Calculated properties

Au2In2SnBi(11-20) surface (space group R3m), slab thickness = 4.6 Å by r²SCAN (remark: doubtful) → WF 4.25 eV
γ-FeSi2(110) surface, slab thickness = 5.7 Å by r2SCAN+rVV10 → WF 4.90 eV; vs expt.: FeSi2 (Cmce): work function 4.7 eV (film, ultraviolet photoelectron spectroscopy)
MgRuCoSi (space group F-43m), (110) surface, 8.2 Å film by r²SCAN → WF 4.19 eV
Ta2VMo3 (space group P4/mmm), (101) surface, 11.9 Å film by HSEsol → WF 3.79 eV
ZrNiBi (space group Cmcm), 2D form, 1 monolayer by rVV10 → WF 4.25 eV
Hf3ZrPd2(110) surface (space group P4mm), slab thickness = 4.6 Å by r²SCAN → WF 4.01 eV
HfTa4C5 (space group I4/m), (001) surface, 4.5 Å film by r²SCAN → WF 3.09 eV
Pt3Ni5 (space group P4/mmm), (110) surface, 7.5 Å film by HSE (remark: doubtful) → WF 4.75 eV
MgLa2(001) surface (space group Cmcm), slab thickness = 8.6 Å by SCAN+rVV10 (remark: doubtful: the cells may differ in a second way, such as a distortion that only some of them made, so their differences needn't come from the stated change) → WF 3.18 eV
ScZrS (space group P4/nmm), (100) surface, 9.0 Å film by AM05 → WF 2.73 eV
TiRh3, (111) film, about 13 Å thick, with Co for the outermost Rh by GGA-PBEsol → WF 4.67 eV
Cd4SnSe5(100) surface (space group I4/mmm), slab thickness = 6.0 Å by EV93 → WF 4.02 eV
TiCo(010) surface (space group Pnma), slab thickness = 10.2 Å by GGA-PBEsol (remark: doubtful: this method may have relaxed the cell to another structure than the given one) → WF 4.49 eV
Nb3TeCl7, neutral Cl vacancy (site 2 of 3) in a sheet, 33-atom cell by DFT-LDA → WF 4.86 eV
MoCo8(101) surface (space group I4/mmm), slab thickness = 12.7 Å by GGA-PBEsol (remark: doubtful) → WF 4.66 eV
Au6Cu5(001) surface (space group Immm), slab thickness = 11.8 Å by HSE → WF 4.79 eV